- hexagonal ordered W<sub>0.5</sub>Mo<sub>0.5</sub>SeTe (P-6m2), +1% biaxial strain in the (0001) plane, other dimensions held: HSE06@PBE (remark: doubtful: the step to a band edge, which was taken from another method's bands, may not hold here) calculated direct band gap 1.190 eV
- CoAuAl (Pm), at 2.5 GPa: LDA total magnetic moment per atom 0.2 Bohr magnetons per atom
- hexagonal germanium (P6<sub>3</sub>/mmc): WC (remark: without LO-TO splitting) highest-frequency Γ mode without LO–TO splitting 134 1/cm [measured: highest zone-centre phonon 299 cm⁻¹ (4-layer polytype, powder, Raman)]
- FeCu3 (P4/mmm): r²SCAN near-Fermi-level density of states (DOS, window half-width ≈ 0.2 eV) 0.535 states/eV per atom, average Fermi velocity 5.284 10⁵ m/s, spin polarisation near the Fermi level -49.40 %, maximum site-projected spin moment 2.928 Bohr magnetons
- WMo3C4 (Pmm2), +2.4% biaxial strain in the (001) plane, other dimensions held: LDA near-Fermi-level density of states (DOS, window half-width ≈ 0.2 eV) 0.214 states/eV per atom
- monoclinic tellurium (C2/m): r2SCAN+D3(BJ) (remark: doubtful: it relaxed to a cell whose proportions differ from the given one's by over 8%) near-Fermi-level density of states (DOS, window half-width ≈ 0.4 eV) 0.288 states/eV per atom, E − E(Pm-3m) -2.90 meV atom⁻¹
- orthorhombic SbB<sub>5</sub>N<sub>6</sub> (Amm2): GFN1-xTB (tight binding) minimum optical phonon frequency ω<sub>min</sub> at the Γ point (imaginary modes negative) -580.1 1/cm
- rhombohedral intermetallic Th<sub>2</sub>Sn<sub>3</sub>Bi<sub>3</sub> (R-3m): PET-OMat-S (machine-learned potential) mean atomic volume 29 Å³ per atom